Computed values

compound	space group	case	method	remark	result	experiment
InAl3P2Bi2	Amm2	-	optB86b-vdW	doubtful: it includes the strain energy of another functional's geometry	formation energy -0.13 eV per atom	-
AlCl3	R-3	P = 6 GPa	rVV10	-	volume 19.1 Å³ per atom	AlCl3 (C2/m) at ambient pressure: volume = 22.09 Å³/atom (diffraction)
TiRuAl5	P4/mmm	-	PBEsol	-	elastic constant C33 212.4 GPa; elastic constant C44 76.18 GPa; Poisson's ratio (Hill average) 0.259; longitudinal speed of sound in a polycrystal 7.095 km/s; transverse speed of sound in a polycrystal 4.045 km/s; elastic Debye temperature 532.2 K	-
Ca2SiAl	Cmcm	cell parameters taken from Ca2GaAl	r2SCAN	-	density of states within about 0.2 eV of the Fermi level 0.516 states/eV per atom	-